NdZnPO (R-3m): calculated and measured properties

Lattice constant a. In the lab it is 3.977 Å (single crystal, single-crystal X-ray diffraction) and 3.976 Å (trigonal rhombohedral bilayer triangular lattice, hexagonal setting, X-ray diffraction). Calculations give 3.909 Å with DFT (PBEsol).

Net moment. In the lab it is 0.42 μB (saturation moment per atom, trigonal rhombohedral bilayer triangular lattice, single crystal, in a saturating field, magnetization). Calculations give 0.75 μB/atom with BEEF-vdW and 0.75 μB/atom with DFT (PBEsol).

Lattice constant c. Measurements give 30.975 Å (single crystal, single-crystal X-ray diffraction) and 30.955 Å (trigonal rhombohedral bilayer triangular lattice, hexagonal setting, X-ray diffraction). Calculations give 30.36 Å with DFT (PBEsol).